Simulation summary

* C10H6Cl2N2S2 in P-1, at 1 GPa: r2SCAN+D3(BJ) (remark: without LO-TO splitting) highest optical phonon frequency at Γ 3228 cm^-1
* SrAuBi in #194: DFT (r2SCAN) atomic volume 30.0 A^3/atom; vs measured: volume 28.80 Å³/atom (diffraction)
* La<sub>2</sub>NiO<sub>4</sub> in #139: rMS-RPBEl (remark: not the ground state) density of states within about 0.2 eV of the Fermi energy 0.156 states/eV per atom, spin polarization near the Fermi level -57.53 %, largest local magnetic moment (spin contribution) 1.606 μ_B; vs measured: La2NiO4 (P42/ncm): ordered moment 1.7 μB (for Ni, roughly)
* Ba4Pd in Pm-3m: HISS bulk modulus B 14 GPa
* FeN3O3Br in P63mc: DFT (PBEsol) calculated bandgap 1.32 eV
* FeInF<sub>6</sub> in #166: DFT (PBEsol) (remark: not the ground state; doubtful) crystallographic density D<sub>x</sub> 5.352 g cm⁻³, lattice parameter c 6.999 Å
* ZrNiGe in #62, +2% uniaxial strain along [100]: DFT (r2SCAN) a-axis lattice constant 6.691 Å, lattice parameter b 3.856 Å, lattice parameter c 7.300 Å, crystallographic density D<sub>x</sub> 7.849 g cm⁻³, average nearest-neighbor distance 2.522 Å, shortest Ni–X distance (X in the first shell) 2.401 Å; vs measured: ZrNiGe (Pnma): a = 6.553, b = 3.883, c = 7.36 Å (quoted from experiment, on the paper's own axes)
* BaMgYTaO6 in F-43m: rMS-RPBEl electron effective mass 0.79 m_0
* Mo<sub>3</sub>PtS<sub>7</sub>Te in #6: DFT (LDA) density of states within about 0.4 eV of the Fermi energy 0.157 states/eV per atom
* TiNbNi<sub>2</sub>Zn<sub>2</sub> in #164, -0.75% biaxial strain in the (0001) plane: DFT (r2SCAN) atomic volume 13.3 A^3/atom
* tin monoxide in #29: hybrid DFT (HSE06) calculated bandgap 2.26 eV; vs measured: SnO (P4/nmm): band gap 0.7 eV
* FeCo<sub>3</sub>Pd in #11: DFT (r2SCAN) atomic volume 12.0 A^3/atom
* VAl2Fe in I-4m2: DFT (PBEsol) atomic volume 12.8 A^3/atom
* CdGaBiSe in #160: DFT (PBEsol) atomic volume 29.9 A^3/atom
* K2InBiI6 in R3: DFT (PBEsol) lowest zone-centre optic mode frequency (negative when imaginary) 27.33 cm^-1
* TiS<sub>2</sub>O<sub>6</sub> in #164: SevenNet-l3i5+D3(BJ) (machine-learned potential) formation energy -1.76 eV atom⁻¹